Calculations on Al3PAsSb in Imm2, No. 44 with DFT (LDA) yield a formation energy of -0.36 eV atom⁻¹.
Calculations on copper with SCAN yield a mean atomic volume of 11.4 Å³ per atom. When it is measured, the volume is 11.50 Å³/atom (diffraction).
With rigid-ion Morse (force field), we obtain for alpha-quartz GeO2 in P3121 (-0.75% uniaxial strain along [11-20]) a mean atomic volume of 16.5 Å³ per atom. Experiment gives unstrained GeO2 (P3121) a volume of 13.54 Å³/atom (298 K, diffraction).
With HSE06@PBE, we obtain for wurtzite CdTe in P63mc (-3% biaxial strain in the (0001) plane) a calculated lowest direct bandgap of 1.253 eV. In experiments on CdTe (P63mc), the band gap is 1.47 eV (film, UV-Vis absorption).
With PBE+D3(BJ), we obtain for ordered Mg0.5Zn0.5Se0.75Te0.25 in P3m1, No. 156 a calculated lowest direct bandgap of 0.705 eV.
Calculations on LaZrBr2 in R3m (+1% biaxial strain in the (0001) plane, other dimensions held) with PBE+D3(BJ) (remark: doubtful: the average over energy may be far from the value at the Fermi level itself, and can even change the other way) yield a density of electronic states g(E) within roughly 0.2 eV on either side of the Fermi level of 1.143 states/eV per atom.
Calculations on Na4SeSO8 in F222, No. 22 (-2.4% strain applied along the [100] axis) with r2SCAN+D3(BJ) (remark: doubtful) yield a hole conductivity effective mass (directional harmonic mean) of 4.443 m_e.
Calculations on Sc2Ga2AlN5 in R3m with r2SCAN+rVV10 yield an average electron effective mass of 0.41 m_e.